DFT results

According to MS1, CaZr2Ag2 (No. 139) has a cell volume per atom of 24.2 Å³/atom.
At the r2SCAN meta-GGA level, Pb3FeNb2O9 (No. 164) shows a cell volume per atom of 13.1 Å³/atom.
According to PET-OMAD-S (machine-learned potential), Nb4Pd (Fmmm) has a cell volume per atom of 16.9 Å³/atom.
At the DFT (PBEsol) level, Sr2Ca4P3At3 (C2/m) shows a cell volume per atom of 31.4 Å³/atom.
As measured, ZrCo2 (Fd-3m) has a volume of 13.89 Å³/atom (diffraction). At the MACE-MPA-0 (machine-learned potential) level, C15 ZrCo2 (No. 227) shows a cell volume per atom of 13.9 Å³/atom.
At the DFT-LDA level, TaZnBi (No. 139) shows a cell volume per atom of 20.0 Å³/atom.
According to DFT (PBEsol), Fe4HfSi3 (P4/mmm) (-3% biaxial strain in the (001) plane) has a cell volume per atom of 11.0 Å³/atom.
At the PET-OMAD-S (machine-learned potential) level, In5As2Sb3 (R3m) shows a cell volume per atom of 32.0 Å³/atom.
According to MS0, Mo2RuAl (No. 71) has a cell volume per atom of 14.5 Å³/atom.
According to DFT (PBEsol), silver gallium germanium sulfide (AgGaGeS4) (No. 82) has a cell volume per atom of 21.9 Å³/atom.
At the HISS+SOC level, AgCuGa2Se4 (I-42m) shows a cell volume per atom of 23.2 Å³/atom.
According to optB88-vdW, Ca2Cd3Se4Te (Cm) has a cell volume per atom of 26.1 Å³/atom.
In the lab, KAuF6 (R-3m) shows a volume of 14.83 Å³/atom (diffraction). According to PET-MAD-S 1.6 (machine-learned potential), KAuF6 (R-3m) has a cell volume per atom of 15.1 Å³/atom.
According to PET-OMat-S (machine-learned potential), kesterite copper cadmium germanium selenide has a cell volume per atom of 24.0 Å³/atom.
In experiments on unstrained InVO4 (Cmcm), the volume is 13.53 Å³/atom (diffraction). At the PET-OMat-S (machine-learned potential) level, indium orthovanadate-V (+1.5% isotropic strain within the (100) plane) shows a cell volume per atom of 11.7 Å³/atom.
According to HSE06 hybrid DFT, Hf2NbN (Cmmm) has a cell volume per atom of 16.4 Å³/atom.